DFT results

DFT-HSE06 gives a (010)-oriented Ag3Zn3Ga2 surface (C2/m, #12) (film 6.8 angstroms in thickness) (remark: doubtful: it includes the strain energy of another functional's geometry) a γ_surf of 0.80 J/m2.
DFT-r2SCAN predicts that Cd_Te^{0} (site 2 of 2) in Cd7Se5Te2 (R3m, #160) (supercell of 42 atoms) has an average outward movement of the atoms coordinating the defect site of -0.201 Å and a max. displacement of host atoms of 1.007 Å.
HISS+SOC gives the (11-20) surface of YHfP2 (R-3m) (7.6 Å film) (remark: doubtful: it includes the strain energy of another functional's geometry) a γ_surf of 1.67 J/m2.
v2-sregTM gives a (10-10)-oriented NbNi2Al surface (P63/mmc, #194) (film 10.4 angstroms in thickness) a WF of 4.16 eV.
WC gives CoIn5 (I4/mcm, #140) an electronic density of states near the Fermi level (within about 0.4 eV) of 0.530 states/eV per atom.
LAK gives BaSrLi2Bi2Te6 (Pm, #6) (remark: doubtful: it includes the strain energy of another functional's geometry) a formation energy per atom of -0.92 eV/atom.
DFT-PBEsol predicts that a (110)-oriented Rh4Al surface (I4/m, #87) (film 12.6 angstroms in thickness) has a γ_surf of 2.87 J/m2.
optPBE-vdW gives Pd2Ge3 (Pnma) an electronic density of states near the Fermi level (within about 0.4 eV) of 0.262 states/eV per atom.
r2SCAN+D3(BJ) gives a neutral Ta vacancy in Ta2VO6 (C2/m) (36-atom cell) (remark: doubtful) a computed max. energy gap near EF of 1.726 eV.
DFT-HSE06 predicts that a (001)-oriented Sc2S3 surface (Fddd, #70) (film 16.4 angstroms in thickness) has a γ_surf of 0.54 J/m2.
DFT-r2SCAN predicts that V_F^{0} (site 4 of 4) in KSb4F13 (I-4, #82) (supercell of 36 atoms) has a net spin magnetization integrated over the cell of 1 μ_B and a maximum local spin moment of 0.160 μ_B.
DFT (LDA) gives Ge substituting for Si (5-fold site) in La2VIr4Si3 (P-4m2) (1 in 9) (remark: doubtful: it includes the strain energy of another functional's geometry) a ΔE_sub of 0.68 eV.
DFT-r2SCAN predicts that Ag substituting for Pd (site 2 of 4) in HfPd9Zn2 (P4/mmm) (1 in 36) has a ΔE_sub of 0.11 eV.
HISS gives P substituting for Zn in ilmenite-type ZnSnO3 (R-3) (25% P) (remark: doubtful: it relaxed to a cell whose proportions differ from the given one's by over 8%) a computed max. energy gap near EF of 1.375 eV, a computed HOMO-LUMO gap of 1.375 eV, a net spin magnetization integrated over the cell of 1 μ_B and a maximum local spin moment of 0.189 μ_B. When undoped ZnSnO3 (R-3) is measured, the band gap is 3.7 eV (powder, optical absorption).
DFT-r2SCAN predicts that the (11-20) surface of CoPt2Cu (R3m) (4.0 Å film) has a nearest-neighbor distance averaged over all atoms of 2.474 Å, a separation of the film's two opposite outermost atomic planes of 2.603 Å and a closest atom–atom distance of 2.211 Å.
DFT-PBEsol gives Sb_i^{0} in LaYAsSb (R3m, #160) (supercell of 28 atoms) an electronic density of states near the Fermi level (within about 0.4 eV) of 0.286 states/eV per atom.
DFT-HSE06 predicts that Sc10C2NCl15 (P1) has an electronic density of states near the Fermi level (within about 0.4 eV) of 0.271 states/eV per atom.
rev-vdW-DF2 gives Ag_Cu (7-fold site) in SrCu3Ge2 (P63/mmc, #194) (substitution level 1/18) an electronic density of states near the Fermi level (within about 0.4 eV) of 0.383 states/eV per atom.
DFT-r2SCAN predicts that Sb_Ti^{0} (site 1 of 2) in Ti4SiC2Sb (P-6m2, #187) (supercell of 32 atoms) has an electronic density of states near the Fermi level (within about 0.4 eV) of 0.492 states/eV per atom.
N12 gives Br_Se (site 1 of 2) in Pb7S2Se3Te2 (P-1, #2) (substitution level 1/6) (remark: doubtful: it includes the strain energy of another functional's geometry) a ΔE_sub of 0.05 eV.
DFT-r2SCAN predicts that Ag4SiCO6 (Pm, #6) has a mean atomic volume of 12.5 Å³ per atom.
DFT-r2SCAN predicts that a (110)-oriented MoPt2Si2Ge surface (Pmc21, #26) (film 9.8 angstroms in thickness) has a computed energy band gap of 0.00 eV.
TM predicts that the (110) surface of HfTi2V2N5 (I4/mmm) (8.5 Å film) (remark: doubtful: it includes the strain energy of another functional's geometry) has a γ_surf of 1.49 J/m2.
DFT-PBEsol predicts that a (100)-oriented Ca3HfZr2N6 surface (C2/m, #12) (film 14.1 angstroms in thickness) has an IP of 3.32 eV.
r2SCAN+D3(BJ) predicts that the (001) surface of CsTiTe2 (C2/c) (5.9 Å film) (remark: doubtful: it includes the strain energy of another functional's geometry) has a γ_surf of 0.57 J/m2.
DFT (LDA) gives Ti2GeO6 (C2/c) a computed max. energy gap near EF of 3.655 eV and a computed HOMO-LUMO gap of 3.655 eV.
MACE-MPA-0 (machine-learned potential) predicts that CaIr2Al9 (P6/mmm) has a formation energy per atom of -0.47 eV/atom.
DFT-PBEsol predicts that a (010)-oriented Sr2PtZn surface (P21/m, #11) (film 8.8 angstroms in thickness) has a γ_surf of 0.70 J/m2.
DFT-r2SCAN predicts that Ir2W2PO9 (Cm) (far pair) has an electronic density of states near the Fermi level (within about 0.4 eV) of 0.310 states/eV per atom and a binding energy Eb of the defect pair (negative for attraction) of 0.987 eV.
DFT-HSE06 predicts that Cd4Hg2Se5Te (P3m1, #156) has a computed max. energy gap near EF of 0.346 eV and a computed HOMO-LUMO gap of 0.346 eV.
BLYP gives Au5Ag2 (C2/c, #15) an electronic density of states near the Fermi level (within about 0.4 eV) of 0.259 states/eV per atom.
HSEsol gives a neutral Ta-on-Nb antisite in Ta4NbMo3 (Pmmm) (32-atom cell) an electronic density of states near the Fermi level (within about 0.4 eV) of 0.792 states/eV per atom.